{"formula": "(1 1 0) Br4 Cl2 Re1 Tl2 surface", "sg": "C2/m", "case": "thickness t = 11.5 Å", "xc": "optB86b-vdW", "remark": "not the ground state", "largest spin moment on one atom [μB]": 2.289}
{"formula": "(0 0 1) F6 Re1 Sr1 surface", "sg": "Fm3̄m", "case": "thickness t = 13.0 Å", "xc": "r2SCAN", "largest spin moment on one atom [μB]": 1.776}
{"formula": "Ba2 Mn1 S3", "sg": "Pnma", "xc": "mBEEF", "remark": "not the ground state", "largest spin moment on one atom [μB]": 4.376, "observed": "ordered moment 3.38 μB (orthorhombic Pnma, single crystal, for Mn, 4 K, single-crystal neutron diffraction)"}
{"formula": "trirutile Ta₂VO₆", "xc": "SCAN+rVV10", "remark": "not the ground state", "largest spin moment on one atom [μB]": 2.447}
{"formula": "Cu2MnGeS4", "sg": "Fmm2", "xc": "HSE06", "largest spin moment on one atom [μB]": 4.391, "observed": "Cu2MnGeS4 (Pmn21): ordered moment 4.3 μB (for Mn, neutron diffraction)"}
{"formula": "Cs3 H5 Pd1", "sg": "P4/mbm", "case": "V_Cs⁰ center (10-fold site), 36-site supercell", "xc": "PBEsol", "largest spin moment on one atom [μB]": 0.227}
{"formula": "IrF₄ (iridium tetrafluoride)", "sg": "Fdd2", "case": "(0 1 0) slab, thickness t = 16.7 Å", "xc": "HSE06", "largest spin moment on one atom [μB]": 1.549}
{"formula": "(1 0 1) As1 Nd1 O1 Zn1 surface", "sg": "P4/nmm", "case": "thickness t = 3.6 Å", "xc": "PBEsol", "largest spin moment on one atom [μB]": 2.873}
{"formula": "NiGeO3", "sg": "R-3", "case": "(0001) surface, 13.6 Å film", "xc": "PBEsol", "largest spin moment on one atom [μB]": 1.572}
{"formula": "Ca1 Ni1 O8 Sc4", "sg": "R3m", "xc": "TM", "largest spin moment on one atom [μB]": 1.604}
{"formula": "Sr8AuAs5", "sg": "I-4", "case": "La substituting for Sr (site 2 of 2), 1 in 16", "xc": "r2SCAN", "remark": "doubtful: the result may have an error that comes from the set-up or the analysis", "largest spin moment on one atom [μB]": 0.111}
{"formula": "Cu1 F2 O3 W1", "sg": "P2₁/m", "xc": "r2SCAN", "largest spin moment on one atom [μB]": 0.757}
{"formula": "Zr3RhCo2Ga3", "case": "(10-10) film, about 12 Å thick (on the ordered crystal's own axes), with Mn for the outermost Co", "xc": "PBEsol", "remark": "doubtful", "largest spin moment on one atom [μB]": 0.277}
{"formula": "O6 Sc1 Ti2 V1", "sg": "R3", "xc": "r2SCAN", "largest spin moment on one atom [μB]": 2.099}
{"formula": "(112̄0) Cd1 Co2 F6 surface", "sg": "P3̄1m", "case": "thickness t = 10.3 Å", "xc": "r2SCAN", "largest spin moment on one atom [μB]": 2.687}
{"formula": "(0 1 0) F4 Ni1 Sr1 surface", "sg": "Cmc2₁", "case": "thickness t = 7.2 Å", "xc": "PBEsol", "remark": "not the ground state", "largest spin moment on one atom [μB]": 1.667}